Computed values

GW (G₀W₀@PBE) gives ordered AlSe0.75S0.25 (space group P3m1) a calculated smallest direct gap of 3.371 eV.
DFT (LDA) predicts that tetragonal PbTiO3 (space group P4mm) (+2.4% uniaxial strain along [110]) has a calculated smallest direct gap of 1.583 eV.
PET-OMAD-S (machine-learned potential) gives ordered Ge0.125Si0.875 (space group Pmm2) (+3% shear strain between [100] and [010]) a lowest optical phonon at the zone centre (negative if imaginary) of 99.67 cm⁻¹.
PBE+D3(BJ) predicts that BiTaSe4 (space group P-6m2) has a calculated band gap of 0.00 eV.
vdW-DF2 predicts that cubic perovskite BaSnO3 (-0.5% uniaxial strain along [111]) has a volume of 15.8 Å³/atom. In experiments on unstrained BaSnO3 (Pm-3m), the volume is 13.87 Å³/atom (diffraction).
PET-OMAD-S (machine-learned potential) gives ordered Hg0.5Zn0.5Te (space group R3m) (+3% biaxial strain in the (0001) plane) (remark: without LO-TO splitting) a highest zone-center phonon frequency of 173 cm-1.
DFT-PBEsol predicts that ordered NiGe0.5Si0.5 (space group P21/m) (+2.4% uniaxial strain along [100]) has a volume of 12.6 Å³/atom.
HSE06@PBE predicts that Si2GeO6 (space group C222) (-1% biaxial strain in the (001) plane) has a calculated band gap of 6.66 eV.
DFT-PBEsol predicts that MnSeO4 (space group Cmcm) (remark: not the ground state) has a shear modulus (Hill average) of 30.27 GPa, a Young's modulus (Hill average) of 77.78 GPa, a largest spin moment on one atom of 3.991 μB, a Poisson's ratio (Hill average) of 0.285, a longitudinal speed of sound in a polycrystal of 4.891 km/s and a transverse speed of sound in a polycrystal of 2.682 km/s. When MnSeO4 (Cmcm) is measured, the ordered moment is 4.76 μB (α, NiSO4 type, for Mn, 5 K, neutron diffraction).
DFT-r2SCAN gives PtAl2 (space group I4/mmm) (-3% biaxial strain in the (001) plane) a lowest optical phonon at the zone centre (negative if imaginary) of 187.5 cm⁻¹.
DFT (LDA) gives a sheet of In2TaNbP4Cl4 (remark: doubtful) an electron affinity of 5.99 eV.
DFT-PBEsol gives Sc2AlGaSb4 (space group P3m1) a volume of 32.0 Å³/atom.
DFT-PBEsol predicts that ThO2 (space group P42/mnm) has an energy relative to the fluorite structure of 240.6 meV/atom.
MACE-MPA-0 (machine-learned potential) predicts that Na2BaNBr (space group P4/mmm) (+3% biaxial strain in the (110) plane, other dimensions held) has an energy relative to the unstrained cell of 11.45 meV/atom and a mean in-plane stress, positive in tension of 2.180 GPa.
WC predicts that khatyrkite (Al2Cu) has a density of states within about 0.4 eV of the Fermi level of 0.342 states/eV per atom.
PBE0 predicts that Mg2Pb2Se3Te (space group P3m1) has a calculated band gap of 2.74 eV.
DFT (LDA) gives LaGeGa (space group I-4m2) (on the lattice of LaGeSi) a calculated band gap of 0.00 eV.
DFT-PBE predicts that Li2ZrWO6 (space group R3) has a calculated band gap of 3.18 eV.
DFT-PBE predicts that PtNi3Si4 (space group Cmc21) (-1.6% uniaxial strain along [010]) has a density of states within about 0.4 eV of the Fermi level of 0.285 states/eV per atom, an energy relative to the unstrained cell of 1.889 meV/atom and a uniaxial stress, positive in tension of -2.643 GPa.
DFT-PBEsol gives ordered ZnTe0.75S0.25 (space group Cm) a formation energy of -0.45 eV/atom.
DFT-r2SCAN gives LiMg2Hg (space group Fm-3m) (on the lattice of LiMg2Tl) a density of states within about 0.2 eV of the Fermi level of 0.250 states/eV per atom and a mean Fermi velocity of 11.58 10⁵ m/s.
BLYP gives Pd2Si (space group Fm-3m) (+0.5% biaxial strain in the (001) plane) (remark: without LO-TO splitting) a highest zone-center phonon frequency of 262 cm-1.
DFT-PBE gives Sr2HfZrO6 (space group I4/m) (-1.5% biaxial strain in the (001) plane, other dimensions held) an energy relative to the unstrained cell of 7.120 meV/atom and a mean in-plane stress, positive in tension of -5.309 GPa.
DFT-PBE gives CaVPd (space group Pbcm) a largest spin moment on one atom of 1.650 μB.
PBE+D3(BJ) gives epsilon-GaSe a lowest optical phonon at the zone centre (negative if imaginary) of 18.69 cm⁻¹.
DFT-r2SCAN predicts that L10 FePd (at 7.5 GPa) has a net magnetic moment of 1.73 μB/atom. In experiments on Fe0.5Pd0.5 (alloy, Fm-3m) at ambient pressure, the saturation moment per atom is 1.586 μB.
DFT (LDA) gives Hf4ZrN5 (space group I4/mmm) a volume of 11.2 Å³/atom.
MACE-MPA-0 (machine-learned potential) predicts that Zn2InAl3O8 (space group Cm) (-1.5% biaxial strain in the (100) plane) has an energy relative to the unstrained cell of 5.171 meV/atom and a mean in-plane stress, positive in tension of -5.258 GPa.
DFT-PBEsol gives δ-WN (space group P-6m2) (+0.75% uniaxial strain along [11-20]) a calculated band gap of 0.00 eV.
HSE06@PBE predicts that Ta2O5 (space group I4/mmm) (at 2.5 GPa) has a calculated smallest direct gap of 3.522 eV. Experiment gives Ta2O5 (Amm2) at ambient pressure a band gap of 4.0 eV (powder, diffuse reflectance).
DFT (LDA) predicts that alpha-As2Te3 (space group C2/m) has a calculated band gap of 0.19 eV. In the lab, As2Te3 (C2/m) shows a band gap of 1.0 eV (298 K).
MACE-MPA-0 (machine-learned potential) predicts that Ru3Ni3P4 (space group Pmm2) (+0.8% uniaxial strain along [001]) has a volume of 12.8 Å³/atom.